First-principles data

[RPA@r2SCAN] InB3Sb2As2 (Amm2) (remark: doubtful: it includes the strain energy of another functional's geometry): heat of formation = 0.33 eV per atom
[HSE06] Mg2La3Sn (Cmmm) (remark: doubtful: it includes the strain energy of another functional's geometry): heat of formation = -0.43 eV per atom
[r2SCAN] NiSiGe (Pmn2_1): heat of formation = -0.10 eV per atom
[SevenNet-l3i5+D3(BJ) (machine-learned potential)] HfAs2O6F2 (P-3m1): heat of formation = -2.05 eV per atom
[HSE06] RbCsH2S2 (Pm) (remark: doubtful: it includes the strain energy of another functional's geometry): heat of formation = -0.84 eV per atom
[PET-OMAD-S (machine-learned potential)] Pd2V (Immm): heat of formation = -0.31 eV per atom
[MACE-MPA-0+D3(BJ) (machine-learned potential)] Cs3TlIn2O6 (C2/m): heat of formation = -1.49 eV per atom
[LDA] aluminum trichloride (R-3c): heat of formation = -1.69 eV per atom; vs experimental value: AlCl3 (C2/m): formation enthalpy -705.5 kJ/mol (298 K, Kubaschewski thermochemical tables)
[MACE-MPA-0+D3(BJ) (machine-learned potential)] InSc3Cd2O8 (R-3m): heat of formation = -2.68 eV per atom
[vdW-DF-cx] Ba2IrO3 (Immm): heat of formation = -2.10 eV per atom
[HSE06] Mg4S2SeTe (Cm): heat of formation = -1.33 eV per atom
[TM] Sc6As3TeSe2 (C2/m): heat of formation = -1.52 eV per atom
[optB88-vdW] Ag2TeI4 (I4/m): heat of formation = -0.44 eV per atom
[SevenNet-0 (machine-learned potential)] AlRh2Ba2 (R-3m): heat of formation = -0.63 eV per atom
[MACE-MPA-0 (machine-learned potential)] Ga2SiS (I-42d): heat of formation = -0.25 eV per atom
[HSE06] TaPt6Sn (P4/mmm): heat of formation = -0.69 eV per atom
[PET-OMat-S (machine-learned potential)] PbHf2 (I4/mmm): heat of formation = -0.04 eV per atom
[r2SCAN+D3(BJ)-ATM] Cs5FrH2F4 (C2/m) (remark: doubtful: it includes the strain energy of another functional's geometry): heat of formation = -2.01 eV per atom
[LDA] MoNi6Zn (P4/mmm) (remark: doubtful: it includes the strain energy of another functional's geometry): heat of formation = -0.17 eV per atom
[WC] In2ZnLaAl (I4mm): heat of formation = -0.39 eV per atom
[AM05] NiRbSe2 (I-4m2): heat of formation = -0.48 eV per atom
[r2SCAN] MoZrSi (Pnma): heat of formation = -0.77 eV per atom
[revTPSS] W2TaZrSi2 (Fmm2) (remark: doubtful: it includes the strain energy of another functional's geometry): heat of formation = -0.43 eV per atom
[PBEsol] SrScAgSe3 (Cmcm): heat of formation = -1.41 eV per atom